First-principles data

Cr2Hf3C2N3 (space group R3m, No. 160) was studied in r²SCAN, where its near-Fermi-level density of states (DOS, window half-width ≈ 0.2 eV) equals 0.349 states/eV per atom, its spin polarization around the Fermi energy equals 24.96 % and its highest spin magnetic moment among all atomic sites equals 2.398 μ_B.

Within optB88-vdW, Pb2PtLaSi (space group I4mm, No. 107) (+2.4% uniaxial deformation along [110]) is found to have a near-Fermi-level density of states (DOS, window half-width ≈ 0.2 eV) of 0.380 states/eV per atom, an E_strain of 2.192 meV atom⁻¹ and a tension-positive uniaxial stress of 1.056 GPa.

Within r²SCAN+rVV10, Ba2MnMoO6 (space group P4/mmm) is found to have a near-Fermi-level density of states (DOS, window half-width ≈ 0.2 eV) of 0.221 states/eV per atom and a highest spin magnetic moment among all atomic sites of 3.655 μ_B. Measurements on Ba2MnMoO6 (Fm-3m) find an ordered moment of 3.87 μB (for Mn, 1.5 K, neutron powder diffraction).

Ti2ZnGa3 (space group Cmmm) was studied in OFR2, where its near-Fermi-level density of states (DOS, window half-width ≈ 0.2 eV) equals 0.427 states/eV per atom.

Within r²SCAN, AlGa3PSb3 (space group R3m, No. 160) (-0.5% isotropic strain within the (0001) plane) is found to have a near-Fermi-level density of states (DOS, window half-width ≈ 0.2 eV) of 0.031 states/eV per atom, an E_strain of 0.565 meV atom⁻¹ and a mean biaxial stress (tension positive) of -0.656 GPa.

IrRb2Cl2Br4 (space group I4/mmm, No. 139) (in the unit cell of Cs2IrCl2Br4) was studied in PBEsol, where its near-Fermi-level density of states (DOS, window half-width ≈ 0.2 eV) equals 0.804 states/eV per atom.

Within PBEsol+SOC, VZr4C4 (space group I4/m, No. 87) is found to have a near-Fermi-level density of states (DOS, window half-width ≈ 0.2 eV) of 0.478 states/eV per atom, a highest spin magnetic moment among all atomic sites of 0.620 μ_B and a maximum absolute m_orb over all atomic sites of 0.010 μ_B.

Within rMS-RPBEl, A15 IrCr3 is found to have a near-Fermi-level density of states (DOS, window half-width ≈ 0.2 eV) of 1.421 states/eV per atom.

RbKO6 (space group C2/m) was studied in rMS-RPBEl, where its near-Fermi-level density of states (DOS, window half-width ≈ 0.2 eV) equals 1.600 states/eV per atom.

Within HSE06, Ag3RhLa4 (space group Pmm2, No. 25) is found to have a near-Fermi-level density of states (DOS, window half-width ≈ 0.2 eV) of 0.640 states/eV per atom.

SnAu3Cu2 (space group Cmmm, No. 65) was studied in BEEF-vdW, where its near-Fermi-level density of states (DOS, window half-width ≈ 0.2 eV) equals 0.309 states/eV per atom.

Within LDA, Ga2Cu3Ni3 (space group Pmmm, No. 47) (remark: doubtful) is found to have a near-Fermi-level density of states (DOS, window half-width ≈ 0.2 eV) of 0.367 states/eV per atom.

Within MS-PBEl, TaCa3O6 (space group C2/m, No. 12) (+3% isotropic strain within the (100) plane) is found to have a near-Fermi-level density of states (DOS, window half-width ≈ 0.2 eV) of 0.873 states/eV per atom.

Within LDA, WSiC2 (space group R3m, No. 160) (+0.8% uniaxial deformation along [1-100]) is found to have a near-Fermi-level density of states (DOS, window half-width ≈ 0.2 eV) of 0.394 states/eV per atom and an average vF of 3.458 10⁵ m/s.

Within vdW-DF-cx, RuOCl2 (space group Immm) is found to have a near-Fermi-level density of states (DOS, window half-width ≈ 0.2 eV) of 0.246 states/eV per atom and an average vF of 7.161 10⁵ m/s.

Zr3S2Se2Te2 (space group P-3m1, No. 164) (-2% isotropic strain within the (0001) plane) was studied in rev-vdW-DF2, where its near-Fermi-level density of states (DOS, window half-width ≈ 0.2 eV) equals 0.268 states/eV per atom, its E_strain equals 8.245 meV atom⁻¹ and its mean biaxial stress (tension positive) equals -2.325 GPa.